## BeCdHgSe₃ [Cm]
PBEsol results
transverse speed of sound in a polycrystal: 1.843 km/s
elastic Debye temperature: 213.5 K

## CrAu₅ [P4/mmm]
MS-B86bl results
remark: not the ground state
magnetic moment: 0.7 μB/atom

## Ba₄RhAsBrCl [P2/m]
WC results
electron effective mass: 0.37 m_e

## Rb₄RuO₄ [C2/m]
PBEsol results
remark: doubtful: the gap is so narrow that the bands may be inverted
hole mass (harmonic mean over directions): 4.976 m_e

## Zr₂S [P6₃/mmc], under uniaxial strain of +0.75% in the [0001] direction
HSE06 results
volume: 20 Å³/atom

## Al₃BP₃Sb [Amm2]
AK13 results
hole mass (harmonic mean over directions): 0.333 m_e

## Pb3Sn2S2Se3 [R3m], -0.5% biaxial strain in the (11-20) plane
r2SCAN results
lattice constant c: 52.56 Å
density: 7.022 g/cm³
mean distance to the nearest neighbour: 2.981 Å
shortest distance from Se to its first shell of neighbours: 2.999 Å
longest distance from Se to its first shell of neighbours: 3.088 Å
strain normal to the (11-20) plane: -0.084 %

## CdZn₄Se₄Te [Cm]
r2SCAN results
electron effective mass: 0.11 m_e

## MgRhCu₂ [I4̄m2]
PBEsol results
formation energy: -0.1 eV/atom

## Zr₄AgAl₃ [I4/mmm]
LDA results
density of states within about 0.2 eV of the Fermi level: 0.739 states/eV per atom

## CsRbK₂Cd₄As₄ [C2/m]
PET-OMAD-S (machine-learned potential) results
formation energy: -0.4 eV/atom

## marcasite-type RuAs₂ [Pnnm], under uniaxial strain of +3% in the [001] direction
PET-OMat-S+D3(BJ) (machine-learned potential) results
mean lattice thermal conductivity at 300 K: 32.48 W/(m K)
mean lattice thermal conductivity at 300 K with a single isotope of each element: 34.51 W/(m K)
experimental value: unstrained RuAs2 (Pnnm): thermal conductivity = 16 W/(m K) (polycrystal, 295 K, laser flash)